With DFT-LDA, we obtain for boron phosphide (BP) (No. 187) (-2% biaxial strain in the (0001) plane) (remark: without LO-TO splitting) a highest phonon wavenumber at q = 0 (without LO–TO splitting) of 1068 1/cm. In the lab, unstrained BP (zinc blende, F-43m) shows a highest zone-centre phonon of 794 cm⁻¹ (300 K, Raman scattering). With DFT (PBEsol), we obtain for InGa3Al2P2As4 (P1) (+2% uniaxial strain along [100]) a hole effective mass (harmonic mean over directions) of 0.163 m_0, a strain energy per atom of 3.003 meV/atom and a uniaxial stress σ (positive in tension) of 2.128 GPa. Calculations on IrNb3 (No. 223) with DFT (PBE) (remark: without LO-TO splitting) yield a highest phonon wavenumber at q = 0 (without LO–TO splitting) of 287 1/cm. With DFT (PBEsol), we obtain for ZrTi3O8 (C222) an average electron effective mass of 0.63 m_0. Calculations on NbTaLi2O6 (No. 5) (+1% uniaxial strain along [010], other dimensions held) with HSE06@PBE yield a computed minimum direct band gap of 5.866 eV. Calculations on GaInS2 (No. 160) with rVV10 (remark: doubtful: it includes the strain energy of another functional's geometry) yield a ΔH_f of -0.6 eV atom⁻¹. With HSE06@PBE, we obtain for CaPbZr2O6 (Amm2) a computed minimum direct band gap of 4.911 eV. Calculations on TiTaGe2Si2 (F222) with DFT-LDA yield an electronic density of states near the Fermi level (within about 0.2 eV) of 0.274 states/eV per atom. Calculations on SnGeSi2O8 (No. 6) (+2% biaxial strain in the (010) plane) with rigid-ion Morse (force field) yield a mean atomic volume of 10 Å^3/atom. Calculations on Zn2CdMgO4 (No. 156) with DFT (PBEsol) yield a compression modulus of 125 GPa. With GFN1-xTB (tight binding), we obtain for Sn2Si3Ge5 (No. 119) (-2.4% biaxial strain in the (001) plane) a strain energy per atom of 8.837 meV/atom and a mean in-plane stress (negative in compression) of -2.423 GPa. With PET-OMat-S (machine-learned potential), we obtain for Pb5Si3C4 (Pm) (remark: without LO-TO splitting) a highest phonon wavenumber at q = 0 (without LO–TO splitting) of 1671 1/cm. Calculations on Ga2AsP (No. 11) with DFT (PBE) (remark: doubtful) yield an average electron effective mass of 0.18 m_0. Calculations on Al2CuLi (No. 225) (on the lattice of LiPdAl2) with DFT (PBEsol) (remark: without LO-TO splitting) yield a highest phonon wavenumber at q = 0 (without LO–TO splitting) of 413 1/cm. Calculations on wurtzite gallium phosphide (No. 186) with DFT (PBEsol) yield a mean atomic volume of 21 Å^3/atom. As measured, GaP (F-43m) has a volume of 20.24 Å³/atom (diffraction). Calculations on α-LiSiNO (-1.2% uniaxial strain along [010]) with PET-OMAD-S (machine-learned potential) yield a mean atomic volume of 10 Å^3/atom.